revTPSS gives Hf3ScN2 in P-3m1, trigonal a volume of 15.4 Å³/atom.
r²SCAN predicts that Sc5SiSe5 in C2/m has a volume of 22.0 Å³/atom.
r²SCAN gives Ba24Zr5MoO36 in P-3 a volume of 18.3 Å³/atom.
r2SCAN+U predicts that Cu7MnCr8O32 in P-1 has a volume of 11.8 Å³/atom.
r2SCAN+U predicts that V8TmGd7F48 in Fm-3m, cubic has a volume of 17.8 Å³/atom.
r²SCAN predicts that Pb16Zr12Ti3OsO48 in P1 has a volume of 14.2 Å³/atom.
HSEsol gives Zn16Cd15MgSe32 in I-4m2, tetragonal a volume of 24.9 Å³/atom.
r²SCAN gives Cu2Ba2S3 in C2/m, monoclinic a volume of 25.9 Å³/atom.
r²SCAN gives Ru47Co16Mg in Cm, monoclinic a volume of 12.8 Å³/atom.
r²SCAN predicts that Al2Ir3Ti3 in R-3m, rhombohedral has a volume of 14.8 Å³/atom.
r²SCAN predicts that HoZrCo4 in F-43m has a volume of 14.4 Å³/atom.
r²SCAN predicts that double perovskite TaAlSr2O6 in Fm-3m, cubic has a volume of 11.8 Å³/atom.
r²SCAN predicts that Zr3Hf2N4 in P-3m1, trigonal has a volume of 13.2 Å³/atom.
r2SCAN+rVV10 gives SnAg2TeSe2 in Cmc21, orthorhombic a volume of 29.2 Å³/atom.
r²SCAN predicts that LaMg6Zn2 in P4/mmm has a volume of 22.6 Å³/atom.
vdW-DF3-opt2 gives LiAsSe2 in Cc, monoclinic a volume of 21.4 Å³/atom. In experiments on it, the volume is 21.74 Å³/atom (100 K, diffraction).
r2SCAN+rVV10 predicts that Zr4O5N2 in I4cm (no spin) has a volume of 12.1 Å³/atom.
r2SCAN+rVV10 gives wurtzite CdS in P63mc, hexagonal a volume of 25.1 Å³/atom. Experimentally, it has a volume of 25.12 Å³/atom (diffraction).
r²SCAN gives PdMgY in P-62m, hexagonal a volume of 21.7 Å³/atom.
r²SCAN predicts that GaSc36Ge18N18 in P-6m2, hexagonal (spin-paired calculation) has a volume of 15.4 Å³/atom.
r²SCAN gives NiU2C3 in Pnma, orthorhombic a volume of 12.6 Å³/atom.
r²SCAN predicts that FeV in Fd-3m, cubic (spin-paired calculation) has a volume of 11.4 Å³/atom. Measurements on FeV (Pm-3m) find a volume of 12.32 Å³/atom (diffraction).
optB86b-vdW predicts that La2N in R-3m, rhombohedral has a volume of 25.6 Å³/atom.
r2SCAN+U predicts that CaTiMoP3O12 in R3c, rhombohedral has a volume of 13.3 Å³/atom.